Calculated properties

DFT-PBEsol predicts that ZrCrSi4C6 (space group Pmm2) (-3% uniaxial strain along [001], other dimensions held) has a near-Fermi-level density of states (DOS, window half-width ≈ 0.4 eV) of 0.248 states/eV per atom, a highest spin magnetic moment among all atomic sites of 0.000 μB, an elastic strain energy of 10.71 meV/atom and a uniaxial stress (tension positive) of -10.23 GPa.
DFT-PBEsol predicts that Ni<sub>4</sub>NbTa (space group No. 164) has a near-Fermi-level density of states (DOS, window half-width ≈ 0.4 eV) of 1.277 states/eV per atom.
optPBE-vdW gives Fe<sub>2</sub>RhOsLa<sub>4</sub>Si<sub>8</sub> (space group No. 8) (+0.5% biaxial strain in the (001) plane) a near-Fermi-level density of states (DOS, window half-width ≈ 0.4 eV) of 0.550 states/eV per atom, an elastic strain energy of 0.604 meV/atom and a mean biaxial stress (tension positive) of 1.099 GPa.
DFT-PBEsol gives V5Rh6Ni (space group Immm) (-3% uniaxial strain along [100], other dimensions held) a near-Fermi-level density of states (DOS, window half-width ≈ 0.4 eV) of 0.967 states/eV per atom, an elastic strain energy of 13.28 meV/atom and a uniaxial stress (tension positive) of -11.25 GPa.
DFT-HSE06 predicts that In<sub>3</sub>ZnAu<sub>2</sub> (space group No. 224) has a near-Fermi-level density of states (DOS, window half-width ≈ 0.4 eV) of 0.310 states/eV per atom.
DFT-r2SCAN predicts that TaW2 (space group P63/mmc) has a near-Fermi-level density of states (DOS, window half-width ≈ 0.4 eV) of 0.734 states/eV per atom, a Voigt–Reuss–Hill shear modulus of 88.66 GPa, a VRH-averaged elastic modulus E of 239.5 GPa, an elastic stiffness constant C<sub>11</sub> of 411.3 GPa, an elastic stiffness constant C<sub>12</sub> of 199.0 GPa and an elastic stiffness constant C<sub>13</sub> of 201.1 GPa.
HISS gives Fe<sub>3</sub>MnB<sub>4</sub> (space group No. 12) a near-Fermi-level density of states (DOS, window half-width ≈ 0.4 eV) of 0.220 states/eV per atom, a spin polarization ratio near the Fermi energy of -10.13 % and a highest spin magnetic moment among all atomic sites of 3.176 μB.
DFT-PBEsol predicts that fct PtCo (spins 120° spiral) has a near-Fermi-level density of states (DOS, window half-width ≈ 0.4 eV) of 1.826 states/eV per atom and a highest spin magnetic moment among all atomic sites of 1.475 μB. In the lab, PtCo (P4/mmm) shows an ordered moment of 1.7 μB (for Co, on a powder).
DFT-PBEsol predicts that Y5Ti3N8 (space group R-3m) (-0.8% uniaxial strain along [1-100]) has a near-Fermi-level density of states (DOS, window half-width ≈ 0.4 eV) of 0.265 states/eV per atom, an elastic strain energy of 0.837 meV/atom and a uniaxial stress (tension positive) of -2.788 GPa.
DFT-PBEsol predicts that TiSn3S4Te4 (space group C2) (-1.5% biaxial strain in the (100) plane) has a near-Fermi-level density of states (DOS, window half-width ≈ 0.4 eV) of 0.399 states/eV per atom, an elastic strain energy of 1.602 meV/atom and a mean biaxial stress (tension positive) of -0.548 GPa.
DFT-r2SCAN predicts that PtCo<sub>2</sub>SiGe (space group No. 38) (at 6 GPa) has a near-Fermi-level density of states (DOS, window half-width ≈ 0.4 eV) of 0.462 states/eV per atom and a highest spin magnetic moment among all atomic sites of 1.365 μB.
HSE12s predicts that Co<sub>2</sub>Pt<sub>5</sub>Zr (space group No. 139) (spins alternating (001) planes) has a near-Fermi-level density of states (DOS, window half-width ≈ 0.4 eV) of 0.263 states/eV per atom and a highest spin magnetic moment among all atomic sites of 2.583 μB.
BEEF-vdW gives AlPd<sub>3</sub>PtIr<sub>3</sub> (space group No. 15) a near-Fermi-level density of states (DOS, window half-width ≈ 0.4 eV) of 0.999 states/eV per atom.
revTPSS predicts that Al<sub>2</sub>In<sub>4</sub>N<sub>3</sub>Sb<sub>3</sub> (space group No. 156) has a near-Fermi-level density of states (DOS, window half-width ≈ 0.4 eV) of 0.322 states/eV per atom.
TM predicts that Co<sub>10</sub>TaNb (space group No. 149) (at 1.5 GPa) has a near-Fermi-level density of states (DOS, window half-width ≈ 0.4 eV) of 1.185 states/eV per atom, a spin polarization ratio near the Fermi energy of -46.68 % and a highest spin magnetic moment among all atomic sites of 1.349 μB.
r2SCAN+rVV10 predicts that AlCr<sub>2</sub>TaC<sub>2</sub> (space group No. 194) has a near-Fermi-level density of states (DOS, window half-width ≈ 0.4 eV) of 0.335 states/eV per atom, a spin polarization ratio near the Fermi energy of 10.66 % and a highest spin magnetic moment among all atomic sites of 1.917 μB.